Calculated properties

harmonic phonons in HSE06 (with PBEsol+U's Born charges) predicts that schafarzikite (FeSb2O4) has a highest Γ-point phonon frequency without LO-TO splitting (HSE06) of 748 1/cm, a minimum phonon frequency ω_min from the HSE06 hybrid functional (negative if imaginary, otherwise 0) of -110 1/cm, a lowest zone-center optical phonon frequency (HSE06, imaginary shown as negative) of -110 1/cm, a HSE06 frequency of the lowest cell-doubling zone-boundary mode (imaginary modes shown as negative) of -106 1/cm and a highest HSE06 phonon frequency of 748 1/cm. Measurements on it find a highest zone-centre phonon of 709 cm⁻¹ (polarised Raman).
harmonic phonons in HSE06 (as a correction to r2SCAN's) gives BaAg2O2 in I4_1/amd a highest Γ-point phonon frequency without LO-TO splitting (HSE06) of 517 1/cm, a minimum phonon frequency ω_min from the HSE06 hybrid functional (negative if imaginary, otherwise 0) of -65 1/cm, a lowest zone-center optical phonon frequency (HSE06, imaginary shown as negative) of -30 1/cm, an ω_min of primitive-cell-doubling phonons (HSE06, negative if imaginary) of -64.9 1/cm and a highest HSE06 phonon frequency of 567 1/cm.